First-principles data

| compound | space group | system | functional | remark | result | measured |
|---|---|---|---|---|---|---|
| CrCo2Ge | P4/mmm, No. 123 | biaxial ε∥ = +1.6%, (110) plane | DFT-PBEsol | - | net magnetic moment μ 1.00 μB/atom | - |
| W7Co6 | R-3m, No. 166 | biaxial ε∥ = -2.4%, (10-10) plane | DFT-r2SCAN | - | lattice parameter along the a axis 4.818 Å; lattice parameter c 25.13 Å; density ρ 16.56 g/cm³; average nearest-neighbor distance 2.430 Å; shortest bond length from Co to its first coordination sphere 2.281 Å; largest Co–ligand distance in the first coordination shell 2.933 Å | - |
| Pt3Zn2Sn | P-3m1 | - | DFT-r2SCAN | - | ΔEf -0.44 eV per atom | - |
| MnCo2Pt8 | C2/m | -2% biaxial strain in the (100) plane | DFT-PBEsol | - | average DOS within approximately ±0.4 eV of the Fermi level 1.123 states/eV per atom; spin polarization ratio near the Fermi energy -15.81 %; largest single-site spin moment (m_max) 3.480 μB; energy relative to the unstrained structure 12.38 meV/atom; average in-plane stress (tensile positive) -7.238 GPa | - |
| Ni2Se3 | R-3m, No. 166 | - | RPA@r2SCAN | - | ΔEf -0.24 eV per atom | - |
| TiMoReSe6 | Cm, No. 8 | biaxial ε∥ = -3.6%, (010) plane | optB88-vdW | - | average DOS within approximately ±0.2 eV of the Fermi level 0.235 states/eV per atom | - |
| MgIrSn2 | Cmcm, No. 63 | uniaxial strain ε = +1.5% along [001] | DFT-PBEsol | - | atomic volume 20.3 Å^3/atom | - |
| Sr3Fe3Si2SbO14 | P321, No. 150 | 120° magnetically ordered state | WC | - | net magnetic moment μ 0.00 μB/atom | - |
| C2H8IN | C2/m, No. 12 | - | rVV10 | - | calculated smallest valence-to-conduction band gap at the same k-point 4.233 eV | - |
| CdSnAsP | P1, No. 1 | - | DFT-r2SCAN | - | atomic volume 26.9 Å^3/atom | - |
| VMo3S7Se | Cm, No. 8 | uniaxial strain ε = -2% along [001] | r2SCAN+D3(BJ) | - | largest Se–ligand distance in the first coordination shell 2.516 Å; mean lateral strain ε_lat 0.394 % | - |
| CuAlS2 (copper aluminum disulfide) | R3m, No. 160 | - | DFT (LDA) | - | atomic volume 16.0 Å^3/atom | CuAlS2 (I-42d): volume 18.57 Å³/atom (diffraction) |
| Bi9Se4S2 | P-1, No. 2 | - | r2SCAN+rVV10 | doubtful: it includes the strain energy of another functional's geometry | ΔEf -0.23 eV per atom | - |
| Pd4InGa5 | Cm, No. 8 | - | DFT-PBEsol | - | atomic volume 16.6 Å^3/atom | - |
| post-aragonite calcium carbonate | - | - | PET-MAD-S 1.6 (machine-learned potential) | - | atomic volume 10.6 Å^3/atom | CaCO3 (R-3c): volume 12.27 Å³/atom (diffraction) |
| NbW6Al | P4/mmm | +2.4% biaxial strain in the (001) plane | DFT (LDA) | - | average DOS within approximately ±0.2 eV of the Fermi level 0.824 states/eV per atom | - |
| Ge2SiC | R-3m, No. 166 | 1 GPa | rev-vdW-DF2 | - | atomic volume 18.0 Å^3/atom | - |
| Pd2AuIn | P4/mmm, No. 123 | - | WC | - | elastic-constant Debye temperature TD 279.7 K | - |
| Mg2Sc2Co | I4/mmm, No. 139 | 8 GPa | BEEF-vdW | - | spin polarization ratio near the Fermi energy 2.02 %; largest single-site spin moment (m_max) 0.748 μB; MAE (positive for easy axis) 0.000 meV/atom; volumetric magnetocrystalline anisotropy Kmc (positive for easy axis, negative for easy plane) -0.003 MJ/m³; element-resolved orbital moment for the most magnetic element 0.034 μB | - |
| ZnV2O4 | I41/amd | +3% biaxial strain in the (100) plane | BEEF-vdW | - | average DOS within approximately ±0.4 eV of the Fermi level 0.623 states/eV per atom; largest single-site spin moment (m_max) 1.677 μB | unstrained ZnV2O4 (I41/amd): ordered moment 0.65 μB (for V, 1.8 K, neutron powder diffraction) |
| HfSnPtTe6 | P3m1, No. 156 | 1.5 GPa | HSE06+D3(BJ) | - | calculated electronic band gap 0.00 eV | - |
| cubic perovskite TlNiF3 | Pm-3m | - | PBEsol+DMFT | - | maximum PM-phase persistent d-shell moment 1.937 μB; largest instantaneous d-shell magnetic moment 1.953 μB | - |
| AgLiWO4 | C2, No. 5 | I-4 ordered phase | DFT-PBEsol | - | atomic volume 15.6 Å^3/atom | - |
| Cd4SnSiO8 | P2/m, No. 10 | 1.5 GPa | DFT-r2SCAN | - | largest Sn–ligand distance in the first coordination shell 2.072 Å; relative volume change -0.907 % | - |
| BaMgPb | P4/nmm | - | DFT-PBEsol | - | ΔEf -0.54 eV per atom | - |
| GeSi7 | Cm, No. 8 | biaxial ε∥ = +0.8%, (010) plane | DFT-r2SCAN | - | atomic volume 20.7 Å^3/atom | - |
| Ti2Nb3Co5 | P4/mmm | on the lattice of Ti2Nb3Ru5 | r2SCAN+rVV10 | - | net magnetic moment μ 0.77 μB/atom | - |
| InCuFe2Te4 | I-42m, No. 121 | - | MACE-MPA-0 (machine-learned potential) | - | ΔEf -0.03 eV per atom | - |
| MgHg2Be2Te5 | R3m | - | DFT-PBEsol | - | ΔEf -0.27 eV per atom | - |
| V2TeSe6 | P-31m, No. 162 | - | rev-vdW-DF2 | - | lowest zone-center optical phonon frequency (negative if imaginary) -119.3 1/cm | - |
| TeSe3O8 | Pm, No. 6 | uniaxial strain ε = +2% along [010] | PET-OMAD-S+D3(BJ) (machine-learned potential) | - | energy relative to the unstrained structure 2.078 meV/atom; uniaxial normal stress (compression negative) 2.380 GPa | - |
| Ni2Ag3Cu2 | C2/m, No. 12 | - | MACE-MPA-0 (machine-learned potential) | - | compression modulus 112 GPa | - |